Simulation summary

Sr₂NbRuO₆ in No. 87 / DFT-PBE / mean atomic volume: 13 Å^3/atom
ordered Ta₀.₂₅Nb₀.₇₅Co₂ in No. 160, +2% biaxial strain in the (0001) plane / PET-OMat-S (machine-learned potential) / mean atomic volume: 13 Å^3/atom
InGaNSb in P3m1, +1% biaxial strain in the (0001) plane / DFT-PBEsol / mean atomic volume: 22 Å^3/atom
CsCl-type ScAg / MS2 / mean atomic volume: 20 Å^3/atom [experimental value: volume = 19.86 Å³/atom (diffraction)]
WTaAg2 in Imm2 / SevenNet-0 (machine-learned potential) (remark: doubtful: it relaxed to a cell whose proportions differ from the given one's by over 8%) / mean atomic volume: 17 Å^3/atom
β-pyrochlore CsOs₂O₆, at 6 GPa / MACE-MPA-0 (machine-learned potential) / mean atomic volume: 14 Å^3/atom
TiPtSe₄ in No. 10 / PBE+D3(BJ) / mean atomic volume: 21 Å^3/atom
CuAu-ordered Ga₀.₅Al₀.₅N / DFT (LDA) / mean atomic volume: 11 Å^3/atom
Sn2Si3 in Cm, +2% biaxial strain in the (001) plane / DFT (LDA) / mean atomic volume: 26 Å^3/atom
SnPtSe₄ in No. 164, +0.75% biaxial strain in the (0001) plane / vdW-DF-cx / mean atomic volume: 23 Å^3/atom
MgCoMn3O8 in R-3m / PBE+U / mean atomic volume: 11 Å^3/atom
gamma-brass Ag₅Zn₈ / CHGNet 0.3.0 (machine-learned potential) / mean atomic volume: 16 Å^3/atom [experimental value: volume = 15.62 Å³/atom (diffraction)]
YInN₂ in No. 129 / DFT-r2SCAN / mean atomic volume: 14 Å^3/atom
TiO₂(B), +0.8% biaxial strain in the (001) plane / GFN1-xTB (tight binding) / mean atomic volume: 11 Å^3/atom [experimental value: unstrained TiO2 (P42/mnm): volume = 10.39 Å³/atom (diffraction)]
cubic SrRuO₃ / DFT-PBEsol / mean atomic volume: 12 Å^3/atom [experimental value: SrRuO3 (Pnma): volume = 12.08 Å³/atom (diffraction)]
body-centered tetragonal ZnO, -0.75% uniaxial strain along [100] / PET-OMat-S (machine-learned potential) / mean atomic volume: 13 Å^3/atom [experimental value: unstrained ZnO (P63mc): volume = 11.90 Å³/atom (293 K, diffraction)]
AlAg in No. 221 / SCAN / mean atomic volume: 16 Å^3/atom [experimental value: AlAg (R-3m): volume = 17.18 Å³/atom (diffraction)]
ordered Sn₀.₅Si₀.₅O₂ in No. 14, at 2.5 GPa / PET-OMAD-S+D3(BJ) (machine-learned potential) / mean atomic volume: 10 Å^3/atom
Ca₃GeSe₄ in No. 47 / DFT-PBEsol / mean atomic volume: 25 Å^3/atom
RuV2WO10 in Pmn21 / DFT-PBE / mean atomic volume: 16 Å^3/atom
MgO in No. 123 / r²SCAN+rVV10 / mean atomic volume: 15 Å^3/atom [experimental value: MgO (Fm-3m): volume = 9.33 Å³/atom (diffraction)]
ZrCuPb2 in P4/nmm / MACE-MPA-0 (machine-learned potential) / mean atomic volume: 22 Å^3/atom
CrVO4-type PVO₄, no spin / DFT-PBEsol / mean atomic volume: 10 Å^3/atom [experimental value: PVO4 (Cmcm): volume = 10.65 Å³/atom (diffraction)]
SrNiOTe in No. 63 / CHGNet 0.3.0 (machine-learned potential) (remark: doubtful: it relaxed to a cell whose proportions differ from the given one's by over 8%) / mean atomic volume: 22 Å^3/atom